DFT results

| Formula | Space group | System | Method | Remark | Result | experiment |
|---|---|---|---|---|---|---|
| orthorhombic La2Ti2O7 | Cmc2_1, No. 36 | substitutional Ga impurity at the Ti site (Ga_Ti) (site 2 of 2), 1 in 8 | DFT (PBEsol) | - | computed largest energy gap near the Fermi level 2.677 eV; computed energy separation between the highest filled and lowest empty states 0.021 eV | La2Ti2O7 (P21): optical gap = 4.05 eV (from a Tauc plot, at an unstated temperature, by diffuse reflectance, on a powder) |
| H4PF | P6_3mc, No. 186 | neutral H monovacancy (V_H) (next to 1 F), 36-atom cell | HSE06@PBE | - | computed largest energy gap near the Fermi level 3.105 eV; computed energy separation between the highest filled and lowest empty states 2.546 eV; M_tot per cell 1 μ_B; maximum atom-resolved spin moment 0.341 μ_B | - |
| HfSSe | P2/m, No. 10 | neutral antisite S on the Se sublattice (S_Se), 24-atom cell | DFT (PBE) | - | computed largest energy gap near the Fermi level 0.542 eV; computed energy separation between the highest filled and lowest empty states 0.542 eV | - |
| SnSi6C7 | R3m | - | DFT (PBEsol) | - | computed largest energy gap near the Fermi level 0.678 eV; computed energy separation between the highest filled and lowest empty states 0.678 eV | - |
| Ba3NiTa2O9 | P-3m1 | neutral O vacancy (next to 2 Ta), 30-atom cell | WC | doubtful: the moment doesn't fit the electron count, so bands are partly filled on this k-mesh | computed largest energy gap near the Fermi level 0.326 eV; computed energy separation between the highest filled and lowest empty states 0.000 eV | - |
| Si2P2S | Cmc2_1, No. 36 | - | PBE0@PBE | - | computed largest energy gap near the Fermi level 2.666 eV; computed energy separation between the highest filled and lowest empty states 2.666 eV | - |
| LaYAl2O6 | R32, No. 155 | substitutional Pb impurity at the Al site (Pb_Al), 1 in 8 | DFT-LDA | doubtful | computed largest energy gap near the Fermi level 2.177 eV | - |
| Zn7InS8 | P3m1 | far pair | HSE06 hybrid DFT | - | computed largest energy gap near the Fermi level 1.528 eV; computed energy separation between the highest filled and lowest empty states 0.975 eV | - |